First-principles data

## NbTe3 in Cmcm
mBEEF results
calculated band gap: 0.00 eV

## LiNbFeSn in F-43m, (110) surface, 8.6 Å film
GGA-PBEsol results
calculated band gap: 0.00 eV

## corundum-type Ti2O3 in R-3c
HSE results
remark: doubtful
calculated band gap: 0.43 eV
lab value: band gap 0.2 eV (corundum, optical conductivity)

## Rb₂K₂BeAs₂, thin film exposing the (112̄0) face, thickness t ≈ 8 Å (ordered-cell indices)
HISS results
calculated band gap: 0.89 eV

## TiTa2W8, (001) film, about 14 Å thick (on the ordered crystal's own axes)
HSEsol results
calculated band gap: 0.00 eV

## monoclinic PbSnS₂(010) surface in C2/m, monoclinic, film thickness 8.2 Å
WC results
remark: doubtful: the cells may differ in a second way, such as a distortion that only some of them made, so their differences needn't come from the stated change
calculated band gap: 1.03 eV
lab value: bulk PbSnS2 (Pnma): optical gap 1.05 eV

## Ru5Rh in C2/m
HSE results
calculated band gap: 0.00 eV

## tetragonal Rh₄NiIn₅(110) surface in P4/mmm, tetragonal, film thickness 4.4 Å
HSE results
calculated band gap: 0.00 eV

## orthorhombic CdAs₂ in Pna2₁, orthorhombic
r²SCAN results
calculated band gap: 1.20 eV
lab value: CdAs2 (I4122): band gap 1.0 eV (298 K)

## orthorhombic MnB in Cmcm, orthorhombic
HSE results
calculated band gap: 0.00 eV
lab value: MnB (Pnma): band gap 0 eV (a metal, no gap)

## monoclinic NbRh(010) surface in P2₁/m, monoclinic, film thickness 6.8 Å
DFT-LDA results
calculated band gap: 0.00 eV
lab value: bulk NbRh (phase not stated): band gap 0 eV (a metal, no gap)

## tetragonal CsPb₂F₅(100) surface in I4/mmm, tetragonal, film thickness 7.1 Å
HSEsol results
remark: doubtful: the cell's symmetry or starting geometry may have kept it from a lower structure
calculated band gap: 3.37 eV

## orthorhombic Ag₂SiO₃ in Pmmn, orthorhombic
HSE results
calculated band gap: 1.19 eV

## Zn5SeTe4 in Cm, (010) surface, 8.5 Å film
HSE results
calculated band gap: 2.75 eV

## monoclinic K₅H₃F₂(010) surface in C2/m, monoclinic, film thickness 7.7 Å
r²SCAN results
calculated band gap: 3.13 eV

## hexagonal InAl₂P₂As(101̄0) surface in P6₃mc, hexagonal, film thickness 10.4 Å
HSE results
calculated band gap: 1.57 eV

## HfNb2VC4 in I4/mmm, (100) surface, 11.1 Å film
HSE results
calculated band gap: 0.00 eV

## Y3AuAl3Si2 in P-62m, (10-10) surface, 17.9 Å film
r²SCAN results
calculated band gap: 0.00 eV

## tetragonal Nb₅Al₃(101) surface in I4/mcm, tetragonal, film thickness 11.3 Å
r²SCAN results
calculated band gap: 0.00 eV

## orthorhombic LaYIrGa(010) surface in Amm2, orthorhombic, film thickness 4.2 Å
HSE results
calculated band gap: 0.00 eV

## cubic RuO₂ in Pa3̄, cubic
PBEsol+DMFT results
calculated band gap: 0.00 eV
lab value: RuO2 (P42/mnm): band gap 0 eV (a metal, no gap)

## tetragonal TaRu₂(101) surface in I4₁/amd, tetragonal, film thickness 7.6 Å
HSE results
calculated band gap: 0.00 eV

## hexagonal TaW₂ in P6₃/mmc, hexagonal
HISS results
calculated band gap: 0.00 eV

## rhombohedral SrPd₂In in R3̄m, rhombohedral
GGA-PBEsol results
calculated band gap: 0.00 eV

## PtCuAl, thin film exposing the (110) face, thickness ≈ 8 Å, Co substituted for the outermost Cu
DFT-LDA results
calculated band gap: 0.00 eV

## tetragonal Mg₂NbPd₃(110) surface in P4/mmm, tetragonal, film thickness 8.2 Å
DFT-LDA results
calculated band gap: 0.00 eV

## Au8Sb in I4/mmm, (100) surface, 8.9 Å film
HSE results
calculated band gap: 0.00 eV

## tetragonal ordered HgS₀.₄Te₀.₆(100) surface in I4̄m2, tetragonal, film thickness 4.4 Å
r²SCAN results
remark: doubtful: the cells may differ in a second way, such as a distortion that only some of them made, so their differences needn't come from the stated change
calculated band gap: 1.10 eV

## Sr3Pd2Ge4 in C2/m, (001) surface, 17.5 Å film
HISS results
calculated band gap: 0.00 eV

## tetragonal ZrNH in P4/nmm, tetragonal
DFT-LDA results
calculated band gap: 0.00 eV

## HgS in Pmmn, (100) surface, 4.2 Å film
HSE results
calculated band gap: 2.50 eV
lab value: bulk HgS (cinnabar (alpha), P3121): band gap 2.1 eV (direct)

## orthorhombic Sb₂OS₂ in Cmc2₁, orthorhombic
r²SCAN results
calculated band gap: 0.67 eV